Computed values

B2 LiAu, +3% (111) biaxial strain, out-of-plane dimension fixed by r2SCAN → theoretical energy band gap 0.00 eV
Os4GeSi3 in R3, +3% (11-20) biaxial strain, out-of-plane dimension fixed by LDA (remark: doubtful: the gap is so narrow that the bands may be inverted) → effective mass of electrons 1.48 m_0
AuCu2Sn in Pmmn, applied [001]–[010] shear of +2.25% by LDA → electronic DOS in a window of about ±0.2 eV centered on the Fermi energy 0.262 states/eV per atom
GaB5N5P in Amm2 by PBE+D3 (remark: doubtful: it includes the strain energy of another functional's geometry) → ΔE_f -0.61 eV/atom
Co3Cu3Al2 in R-3m by SevenNet-l3i5 (machine-learned potential) → ΔE_f -0.18 eV/atom
MgPt3N3F3 in Pm, -2% biaxial strain in the (001) plane by LDA → theoretical energy band gap 0.00 eV
TaCo6Ge6 in P6/mmm, +2% uniaxial strain parallel to [1-100] by MACE-MPA-0 (machine-learned potential) → atomic volume 13.1 Å3/atom
rock-salt LaP in Fm-3m by PET-MAD-S 1.6 (machine-learned potential) → atomic volume 27.4 Å3/atom; vs lab value: volume = 27.18 Å³/atom (diffraction)
CsRb3Se6 in Cm, -1.5% isotropic strain within the (001) plane by HSE06@PBE → theoretical energy band gap 1.29 eV
LaVTe4 in P2/m by HSE06 → highest spin magnetic moment among all atomic sites 1.861 μ_B
GeTi2O6 in C2 by MACE-MPA-0+D3(BJ) (machine-learned potential) → arithmetic mean of the Voigt and Reuss shear moduli 16.33 GPa, Young's modulus (Voigt–Reuss–Hill average) 35.30 GPa, polycrystalline Poisson's ratio ν (Hill average) 0.081, polycrystalline longitudinal sound velocity 3.489 km s⁻¹, shear sound speed (polycrystalline) 2.356 km s⁻¹, Debye temperature (elastic) 300.2 K
ZrTiN2 in P3m1, +1% (0001) biaxial strain, out-of-plane dimension fixed by LDA → theoretical energy band gap 0.00 eV
In2GaAlSb4 in Pm, +0.8% isotropic strain within the (100) plane by PBEsol → longest Sb–X distance (X = first-shell neighbor) 2.834 Å, ε_zz (z normal to the (100) plane) -0.820 %
MgZnTe2 in R3m by PET-MAD-S 1.6 (machine-learned potential) → stiffness matrix element C44 14.27 GPa, polycrystalline Poisson's ratio ν (Hill average) 0.310, polycrystalline longitudinal sound velocity 3.695 km s⁻¹, shear sound speed (polycrystalline) 1.941 km s⁻¹, Debye temperature (elastic) 205.6 K
BaCaSn2O6 in Fm-3m by SevenNet-0 (machine-learned potential) → B_0 140 GPa
AuSbSSe in Amm2, at 1 GPa by PBEsol → cell length a 3.801 Å, lattice parameter b 3.775 Å, lattice parameter c 11.67 Å, density 8.520 g/cm³, ⟨d_NN⟩ 2.629 Å, minimum first-shell distance around Au 2.495 Å
GeSnPCl in R3m by PBEsol → atomic volume 22.6 Å3/atom
KCrS2 in R-3m, on the lattice of KTiS2 by WC → highest spin magnetic moment among all atomic sites 2.805 μ_B; vs lab value: unstrained KCrS2 (R-3m): ordered moment = 3.04 μB (powder, for Cr, neutron diffraction)
SbBN2 in P-6m2 by r2SCAN (remark: doubtful: it includes the strain energy of another functional's geometry) → ΔE_f 1.46 eV/atom
NiSnSb2 in R3m by PBEsol → atomic volume 27.6 Å3/atom
AgCrSe2 in R3m, +3% biaxial strain in the (11-20) plane, other dimensions held by PET-OMat-S (machine-learned potential) → E_strain 16.78 meV atom⁻¹, avg. in-plane stress (+ = tension) 3.829 GPa
Ta3Ti2C5 in C2/m, +1.5% uniaxial strain along [010], other dimensions held by PBEsol → theoretical energy band gap 0.00 eV
GeSc2Se2Te2 in Imm2 by PBE → effective mass of electrons 0.44 m_0
Ba4P2FCl in C2/m, +0.5% isotropic strain within the (010) plane by HSE06@PBE → theoretical E_g (direct) 1.803 eV
Sn5SeTe4 in R-3m, +1% (0001) biaxial strain, out-of-plane dimension fixed by PBEsol → ⟨d_NN⟩ 3.116 Å, minimum first-shell distance around Sn 3.022 Å, longest Sn–X distance (X = first-shell neighbor) 3.163 Å
Si3As3N in P63/m, +3% isotropic strain within the (0001) plane by r2SCAN → E_strain 16.32 meV atom⁻¹, avg. in-plane stress (+ = tension) 4.274 GPa
TiVC2 in R-3m by PBE → electronic DOS in a window of about ±0.4 eV centered on the Fermi energy 0.418 states/eV per atom
L21 LaAg2In, +3% isotropic strain within the (110) plane by r2SCAN → density 8.129 g/cm³, ⟨d_NN⟩ 3.058 Å, minimum first-shell distance around In 3.030 Å, longest In–X distance (X = first-shell neighbor) 3.266 Å, ε_zz (z normal to the (110) plane) -3.162 %
GeCTe4 in C2 by PBE → theoretical E_g (direct) 0.553 eV
alpha-quartz SiO2 in P3221, +2% uniaxial strain along [1-100] by non-SCC DFTB (tight binding) → lowest ω_opt(Γ) (< 0 if imaginary) 100.4 cm^-1
CdAg in Pm-3m by PBEsol → electronic DOS in a window of about ±0.2 eV centered on the Fermi energy 0.250 states/eV per atom, arithmetic mean of the Voigt and Reuss shear moduli 21.15 GPa, Young's modulus (Voigt–Reuss–Hill average) 59.17 GPa, stiffness matrix element C11 101.2 GPa, stiffness matrix element C12 95.87 GPa, stiffness matrix element C44 58.29 GPa
LiCaP in P-62m, -1% isotropic strain within the (0001) plane by PBEsol → lowest ω_opt(Γ) (< 0 if imaginary) 152.4 cm^-1